Simulation summary

formula; symmetry; system; theory; remark; result; experiment
Zr3Ni2Cu; P4/mmm; -; SevenNet-0 (machine-learned potential); -; lowest Γ-point phonon frequency excluding acoustic modes (imaginary reported as negative) 64.07 cm-1; -
PbCdSSe; Cm; -; DFT-r2SCAN; -; calculated smallest direct gap 1.637 eV; -
TaRu5CoAl5; I-4m2; -; DFT-PBEsol; without LO-TO splitting; highest Γ-point phonon frequency 372 cm-1; -
VRh; Pmma; -; DFT-r2SCAN; -; "DOS near EF (about ±0.4 eV) 1.074 states/eV per atom; GH 80.56 GPa; E_Hill 218.4 GPa; Poisson's ratio from the Hill-averaged bulk and shear moduli 0.355; longitudinal acoustic velocity (polycrystalline average) 6.134 km/s; shear sound speed (polycrystalline) 2.906 km/s"; -
Pb4S3; R-3m; -; r²SCAN+SOC; -; DOS near EF (about ±0.2 eV) 0.382 states/eV per atom; -
URuGa5; P4/mmm; +0.8% strain applied along the [001] axis; DFT-PBEsol; -; mean atomic volume 17.6 A^3/atom; -
ordered Ag2ZnSn0.5Si0.5O4; P1; biaxially strained by -0.8% in the (100) plane; DFT-r2SCAN; -; mean atomic volume 13.8 A^3/atom; -
Mn2GeCl6; P-31m; -; rev-vdW-DF2; -; lowest Γ-point phonon frequency excluding acoustic modes (imaginary reported as negative) 45.92 cm-1; -
PbTa6C3Ge4; R3m; -; PET-MAD-S 1.6 (machine-learned potential); -; mean atomic volume 17.8 A^3/atom; -
Fe4ZnGa3; R-3m; -; DFT-PBEsol; -; "DOS near EF (about ±0.2 eV) 1.182 states/eV per atom; DOS spin polarization near EF -74.82 %; maximum site-projected spin moment 1.299 Bohr magnetons"; -
Ti6Ga2Se; Fm-3m; -; DFT-HSE06; -; mean atomic volume 17.6 A^3/atom; -
V5CuC2; Immm; -; PET-MAD-S 1.6 (machine-learned potential); -; formation energy per atom -0.37 eV/atom; -
Fe5Co3NiPd; Cm; -; SevenNet-0 (machine-learned potential); -; mean atomic volume 11.8 A^3/atom; -
NiTa2O6; Cmmm; -; DFT-PBEsol; not the ground state; mean atomic volume 11.2 A^3/atom; NiTa2O6 (P42/mnm): volume = 11.33 Å³/atom (diffraction)
Re4Fe2PtNi3; P4mm; -; DFT-PBEsol; -; formation energy per atom 0.12 eV/atom; -
ZrS3; Cmcm; +1.5% strain applied along the [001] axis; HSE06+D3; -; mean atomic volume 21.6 A^3/atom; -
CsTlSnF6; P312; -; SevenNet-l3i5 (machine-learned potential); -; bulk modulus B 16 GPa; -
NiAg2Mn2O6; R3; -; DFT-PBEsol; -; "hole effective mass mh* harmonically averaged over directions 5.277 mₑ; maximum site-projected spin moment 2.678 Bohr magnetons"; -
Pb3MgO; Pm-3m; -; DFT-HSE06; -; bulk modulus B 54 GPa; -
VTaO4; P2/c; -; HISS; -; maximum site-projected spin moment 1.680 Bohr magnetons; -
YCo2NiGa4; R-3m; -; DFT-r2SCAN; -; "cell parameter a 4.018 Å; unit-cell edge length c 25.50 Å; mass per unit volume 7.607 g cm⁻³; mean NN distance 2.489 Å; shortest Y nearest-neighbour distance 2.944 Å; maximum first-shell Y–neighbour separation r_max 2.944 Å"; -
Pd6Si; P4/mmm; -; PET-OMat-S (machine-learned potential); -; mean atomic volume 15.4 A^3/atom; -
TaTiNi2; P4/mmm; -; DFT (LDA); -; "DOS near EF (about ±0.2 eV) 1.327 states/eV per atom; average electron speed at the Fermi level 3.108 10⁵ m/s"; -
TaTi3Al8; Cm; -; revTPSS; -; DOS near EF (about ±0.4 eV) 0.434 states/eV per atom; -